Calculated properties

formula	space group	case	functional	remark	result	experiment
orthorhombic HgInSbTe	I2_12_12_1, no. 24	-	hybrid DFT (HSE06)	without spin-orbit coupling	calculated E_gap 0.17 eV	-
orthorhombic C4H4BBr	P2_12_12, no. 18	-	r²SCAN+D4	-	volume 13.9 Å^3/atom	-
monoclinic tantalum disulfide	P2_1/m, no. 11	-	rev-vdW-DF2	-	heat of formation -1.11 eV/atom	TaS2 (P63/mmc): formation enthalpy = -354 kJ/mol (powder, Kubaschewski's thermochemical tables)
Ta3N	R-3c	(02-21) surface	DFT (r2SCAN)	-	γ_surf 2.87 J/m2	-